PBEsol gives a film, in (10-10) orientation, of Hf₃RhPd₂Al₃ (about 12 Å thick (on the ordered crystal's own axes), with Li for the outermost Pd) a work function of 3.57 eV. r2SCAN gives IrAl₃(0001) [P6₃/mmc] (11.6 Å film) a work function of 3.68 eV. r2SCAN+SOC predicts that the (010) surface of HfNb2B4 [Immm] (8.3 Å film) has a work function of 4.42 eV. PBEsol gives the (100) surface of Ba3In2Ge2 [Immm] (8.9 Å film) a work function of 2.99 eV. r2SCAN+SOC gives TiNb₂Ru₃(10-10) [P-3m1] (3.8 Å film) a work function of 3.94 eV. r2SCAN gives AuCu3-type YbSn₃(111) (8.0 Å film) a work function of 3.84 eV. r2SCAN+SOC gives Pt₅Zn₄Ga(110) [P4/mmm] (8.0 Å film) a work function of 4.77 eV. HSE06 predicts that Ti₂Ru₃Ni₂Al₃(110) [P4mm] (8.5 Å film) has a work function of 4.67 eV. r2SCAN predicts that a sheet of ZrSnSe4 [Pmn21] (3 layers) has a work function of 6.14 eV. r2SCAN predicts that Mg₂PdAu₆(010) [C2/m] (7.9 Å film) has a work function of 4.43 eV. optB88-vdW gives Ba₅AgZn₄(110) [P4/mmm] (11.3 Å film) a work function of 1.08 eV. rMS-RPBEl predicts that Ca₃Mg₄(0001) [P6₃/m] (8.2 Å film) has a work function of 3.17 eV. r2SCAN gives a (100) film of SrZn2Al2 (about 8 Å thick (on the ordered crystal's own axes)) a work function of 3.71 eV. HSE06 predicts that the (110) surface of SrCa2Al [P4mm] (8.2 Å film) has a work function of 2.94 eV. r2SCAN+D3(BJ) predicts that a 2D sheet of 4H(a)-tantalum diselenide (4 layers) (remark: doubtful: the cells may differ in a second way, such as a distortion that only some of them made, so their differences needn't come from the stated change) has a work function of 5.57 eV. Measurements on TaSe2 (P63/mmc) find a work function of 5.5 eV (film, 4 layers, in-situ ultraviolet photoemission). r2SCAN+SOC gives the (110) surface of HfAuAg [P4/mmm] (7.5 Å film) a work function of 4.43 eV. LDA gives Nb₂WRuO₈(010) [Cmmm] (10.3 Å film) a work function of 4.36 eV. PBEsol predicts that Co₂Pd₃Ni₄(001) [C2/m] (5.5 Å film) has a work function of 4.95 eV. SOGGA gives Pd₂NiAu₃Sn₆(110) [C2/m] (8.1 Å film) a work function of 4.38 eV. r2SCAN predicts that bismuth incorporated on the sulfur sublattice (Bi_S) (site 2 of 2) in a sheet of Sn₃S₅Se (1 in 20) (remark: doubtful) has a work function of 5.71 eV. HSE12 predicts that Sc₂HfRu₃(101) [P4/mmm] (6.0 Å film) (remark: doubtful) has a work function of 3.56 eV. r2SCAN predicts that the (110) surface of Mg3TiNi4 [P4/mmm] (4.2 Å film) has a work function of 3.62 eV. PBEsol predicts that LaPdCuSn₂(100) [P4/nmm] (9.0 Å film) has a work function of 4.14 eV. r2SCAN gives Ca₂PdH₄(100) [I4/mmm] (5.3 Å film) (remark: doubtful) a work function of 3.47 eV. LDA gives CaScZnGa(110) [F-43m] (12.2 Å film) a work function of 2.85 eV. r2SCAN predicts that Au₃AgSn₃(0001) [R-3] (11.5 Å film) has a work function of 4.37 eV. HSE06 predicts that the (100) surface of Fe5Co3 [I4/mmm] (7.9 Å film) has a work function of 4.69 eV. PBEsol predicts that W₆Mo(100) [Fmmm] (7.9 Å film) has a work function of 4.41 eV. r2SCAN gives the (10-10) surface of Zr6CuTe2 [P-62m] (6.6 Å film) a work function of 3.57 eV. HSE06 predicts that TaNb₄Si₃(101) [I4/mcm] (9.0 Å film) has a work function of 3.96 eV. PBEsol predicts that La₂PtCuGe₄(010) [Amm2] (4.3 Å film) has a work function of 3.63 eV. HSE12 predicts that TiCu₂(10-10) [P6₃/mmc] (12.5 Å film) has a work function of 3.72 eV.